DFT results

| formula | symmetry | case | theory | result | measured |
|---|---|---|---|---|---|
| V2KS2O | P4/mmm | -0.8% equibiaxial strain in (001) | PBEsol | density of states N(E) averaged over approximately EF ± 0.4 eV 0.330 states/eV per atom; maximum spin magnetic moment on a single atom 1.276 μB; energy difference ΔE with respect to the unstrained lattice 1.946 meV/atom; mean in-plane stress (negative in compression) -2.305 GPa | - |
| C15H15N3O2 | P-1 | under 1 GPa pressure | rVV10 | lattice parameter along the a axis 8.026 Å; lattice constant b 8.144 Å; lattice parameter c 10.79 Å; density 1.500 g/cm³; average nearest-neighbor distance 1.148 Å; shortest H–X distance (X in the first shell) 1.033 Å | C15H15N3O2 (P-1): a = 8.252, b = 8.511, c = 11.23 Å (single crystal, 120 K, single-crystal X-ray diffraction, on the paper's own axes) |